Computed values

AlB₂GaN₄ (P3m1, #156), (0001) in-plane biaxial strain of -3% by PBEsol → calculated energy band gap 2.0 eV
TaGa3 (I4/mmm), +2% biaxial strain in the (001) plane by PBEsol → average volume per atom 16 A^3/atom; vs experimental value: unstrained TaGa3 (I4/mmm): volume 16.05 Å³/atom (diffraction)
Ca2TiSiO6 (Fm-3m), +1.5% biaxial strain in the (001) plane by r2SCAN+D3(BJ) → average electron effective mass 1.13 m₀
rock-salt ClCs (Fm3̄m, #225), under uniaxial strain of +1% in the [111] direction by PBEsol → lowest Γ-point phonon frequency excluding acoustic modes (imaginary reported as negative) 97.15 cm^-1, orientationally averaged electronic relative permittivity ε_r,∞ 2.497, direction-averaged n(0) 1.580, Δn (n_e − n_o) 0.003; vs experimental value: unstrained ClCs (B1, Fm-3m): refractive index 1.534 (at 589 nm, high-temperature form); unstrained ClCs (phase not stated): electronic permittivity 2.6 (from n squared)
SSeTeZn₃ (P3m1, #156) by PET-OMat-S (machine-learned potential) → average volume per atom 24 A^3/atom
Pb₅S₄Se₂Sn (C2/m, #12) by PET-OMAD-S (machine-learned potential) → modulus of rigidity (Hill average) 24.68 GPa, Hill Young's modulus E_H 63.93 GPa, isotropic Poisson ratio (VRH) 0.295, longitudinal sound speed in the polycrystalline material 3.342 km/s, polycrystalline shear wave velocity 1.802 km/s, θ_D from the mean sound velocity 201.6 K
anatase-type O₂Sn, -4.5% biaxial strain in (100), no Poisson relaxation by HSE06@PBE → calculated E_g (direct) 4.718 eV; vs experimental value: unstrained O2Sn (tetragonal, P42/mnm): band gap 3.6 eV
AsMn (P6₃/mmc, #194) by PBEsol → ρ_calc 7.283 g/cm^3, mean NN distance 2.459 angstrom, a 3.575 angstrom, lattice parameter c 5.351 angstrom, As-site bond length averaged over the 6 nearest neighbours 2.459 angstrom; vs experimental value: density 6.17 g/cm³ (powder, 293 K), a = 3.71, c = 5.69 Å (NiAs type)